Calculated properties

r²SCAN gives CdInAlO4 (space group No. 160) a calculated lowest direct bandgap of 1.656 eV. PBEsol predicts that yttrium orthotantalate (space group No. 31) has a formation energy per atom of -3.1 eV per atom. When YTaO4 (M' monoclinic, P2/c) is measured, the formation enthalpy is -2067 kJ/mol (powder, 298 K, oxide melt solution calorimetry with literature oxide enthalpies). PET-OMat-S+D3(BJ) (machine-learned potential) predicts that cubic dirubidium hexafluoromanganate (+0.8% biaxial strain in the (111) plane) has an average volume per atom of 18 Å^3/atom. Experimentally, unstrained Rb2MnF6 (Fm-3m) has a volume of 16.64 Å³/atom (diffraction). PBEsol gives Ti3ZrO8 (space group No. 115) a calculated lowest direct bandgap of 2.393 eV. HSE06@PBE predicts that mercury gallium sulfide (space group No. 40) has a calculated bandgap of 1.6 eV. In the lab, HgGa2S4 (I-4) shows a band gap of 2.79 eV (300 K, data interpreted as indirect gap, unpolarized, optical measurements). PBE predicts that ScGe2TaO6 (space group No. 225) (remark: doubtful) has a harmonic mean of the directional hole effective masses of 1.540 mₑ. PBEsol predicts that SiIn (space group No. 186) has a density of states within about 0.2 eV of the Fermi energy of 0.444 states/eV per atom, a mean carrier speed at the Fermi energy of 8.236 10⁵ m/s and a ΔE relative to I-4m2 of 119.1 meV per atom. r²SCAN gives Pb2TiRuO6 (space group No. 87) (-1.6% uniaxial strain along [001]) an avg. transverse strain εT of 0.552 %. PBE predicts that Sr3Mg3N4 (space group P2/m) has a frequency of the lowest Γ-point optical mode (negative values denote imaginary frequencies) of 63.48 cm⁻¹. SevenNet-l3i5 (machine-learned potential) gives SrZn2Sb2 (space group No. 164) (-3% uniaxial strain along [11-20]) an average volume per atom of 28 Å^3/atom. In the lab, unstrained SrZn2Sb2 (P-3m1) shows a volume of 27.06 Å³/atom (diffraction). SevenNet-l3i5 (machine-learned potential) gives MgCu2O4 (space group No. 88) (at 1.5 GPa) an average volume per atom of 10 Å^3/atom. r²SCAN+D4 gives Mg5Zn2O7 (space group No. 12) (+4.5% uniaxial strain along [010]) a mean electronic dielectric constant ε∞ of 3.447 and a static refractive index n(0) averaged over directions of 1.857. r²SCAN+rVV10 gives TaNbCN (space group No. 156) (-1.2% biaxial strain in the (0001) plane) a density of states within about 0.2 eV of the Fermi energy of 0.538 states/eV per atom. PBEsol predicts that YAl3O6 (space group No. 146) (+1.6% uniaxial strain along [0001]) has a strain energy per atom of 1.939 meV per atom and a σ_uniaxial (tensile > 0) of 4.350 GPa. PBEsol predicts that InGaN2 (space group No. 156) (+1.5% biaxial strain in the (0001) plane) has a calculated bandgap of 0.2 eV. Measurements on In0.5Ga0.5N (alloy, wurtzite, P63mc) find a band gap of 1.75 eV (film, 295 K, optical absorption). LDA predicts that In2O2ClBr (space group Pmm2) (remark: without LO-TO splitting) has a highest Γ-point phonon frequency of 629 cm⁻¹. rev-vdW-DF2 predicts that GeSc4Te7 (space group P-3m1) has an average volume per atom of 29 Å^3/atom. PBEsol gives β-Cu2HgI4 (space group I-42m) (+2.4% biaxial strain in the (100) plane, other dimensions held) a harmonic mean of the directional hole effective masses of 0.394 mₑ, a strain energy per atom of 4.055 meV per atom and an average in-plane normal stress (+ tensile, − compressive) of 0.869 GPa. MACE-MPA-0+D3(BJ) (machine-learned potential) gives MoW3S8 (space group Imm2) (+1.6% biaxial strain in the (001) plane) an average volume per atom of 18 Å^3/atom. PET-OMat-S (machine-learned potential) gives MnZnHf2O6 (space group R3) an elastic tensor component C44 of 29.29 GPa, an isotropic Poisson ratio (VRH) of 0.361, a longitudinal sound velocity vl (polycrystalline) of 5.105 km s⁻¹, an aggregate shear-wave velocity VS of 2.378 km s⁻¹ and an elastic Debye temperature θD of 346.4 K. PBE predicts that Ni3Zn2Al (space group No. 123) (+2.4% uniaxial strain along [110]) has a density of states within about 0.2 eV of the Fermi energy of 0.541 states/eV per atom, a strain energy per atom of 0.960 meV per atom and a σ_uniaxial (tensile > 0) of 0.452 GPa. PBE+D4 predicts that Ba2Al4AsP3 (space group No. 4) (-0.5% uniaxial strain along [100]) has a calculated lowest direct bandgap of 1.165 eV. PBE predicts that KNaCl2 (space group No. 164) (-0.75% biaxial strain in the (0001) plane) has a harmonic mean of the directional hole effective masses of 1.496 mₑ, a strain energy per atom of 0.597 meV per atom and an average in-plane normal stress (+ tensile, − compressive) of -0.310 GPa. modified Tersoff (force field) predicts that hexagonal diamond elemental silicon (space group No. 194) (+0.5% uniaxial strain along [1-100]) has a frequency of the lowest Γ-point optical mode (negative values denote imaginary frequencies) of 190.7 cm⁻¹. PET-OMAD-S+D3(BJ) (machine-learned potential) gives WSSe (space group No. 164) an average volume per atom of 18 Å^3/atom. rev-vdW-DF2 predicts that InB5N4Sb2 (space group No. 8) (remark: doubtful: the cells may differ in a second way, such as a distortion that only some of them made, so their differences needn't come from the stated change) has a formation energy per atom of -0.1 eV per atom. PBE predicts that a two-dimensional (2D) nanosheet of indium(II) sulfide (+0.8% uniaxial strain in its plane, at right angles to a shortest lattice vector) has an ionization potential of 6.3 eV. PBE gives InGaTe2 (space group No. 23) a lattice parameter a of 6.985 angstrom, a unit-cell edge length b of 8.372 angstrom, a c-axis length of 8.459 angstrom, a density of 5.904 g/cc, a mean nearest-neighbour distance of 2.906 angstrom and a minimum first-shell coordination distance d_min of Ga of 2.690 angstrom. MEAM (force field) predicts that CoAl3 (space group P4/mmm) (+0.8% biaxial strain in the (001) plane) has a strain energy per atom of 1.108 meV per atom and an average in-plane normal stress (+ tensile, − compressive) of 1.552 GPa. rigid-ion Morse (force field) predicts that rutile-type silicon dioxide (at 9 GPa) has an enthalpy relative to the P3121 phase of 66.80 meV per atom. HSE06@PBE gives Ge3Hf3N8 (space group No. 146) a calculated bandgap of 2.2 eV. GFN1-xTB (tight binding) gives Ga3AlN4 (space group No. 6) (+2.4% uniaxial strain along [010], other dimensions held) a strain energy per atom of 3.894 meV per atom and a σ_uniaxial (tensile > 0) of 3.948 GPa.